Compound, Symmetry, Case, Functional, Computed band gap [eV], experiment
GaS, R3m, -, r2SCAN0, 3.20, "GaS (3-layer polytype, R3m): band gap = 2.53 eV (nanostructure, optical)"
Cs3RbAg2P2, Pm, -, hybrid DFT (HSE06), 1.60, -
CdZnHgMgTe4, Cm, "biaxial ε_∥ = -3%, (010) plane", DD-PBE0, 1.29, -
chernovite (YAsO4), -, -, GW (G0W0@r2SCAN), 6.85, -
Ni2CoTa, Fmmm, -, hybrid DFT (HSE06), 0.00, -
orthorhombic LuLaO3, -, -, HSEsol, 6.30, "optical gap = 5.6 eV (at an unstated temperature, on a single crystal)"
ZnCaOS, P3m1, -, r2SCAN+D3(BJ)-ATM, 3.36, "ZnCaOS (P63mc): band gap = 4.27 eV (powder, diffuse reflectance)"
KNaMgTe2, I-4m2, -, hybrid DFT (HSE06), 2.47, -
AgK3Rb2O2Te, Pmm2, "biaxial ε_∥ = +2%, (100) plane", hybrid DFT (HSE06), 2.52, -
AuPbSnI7, P1, -, DFT (r2SCAN), 1.02, -
ZrTiAs2O, C2/m, -, hybrid DFT (HSE06), 0.00, -
InScLaN3, P2/m, -, hybrid DFT (HSE06), 1.29, -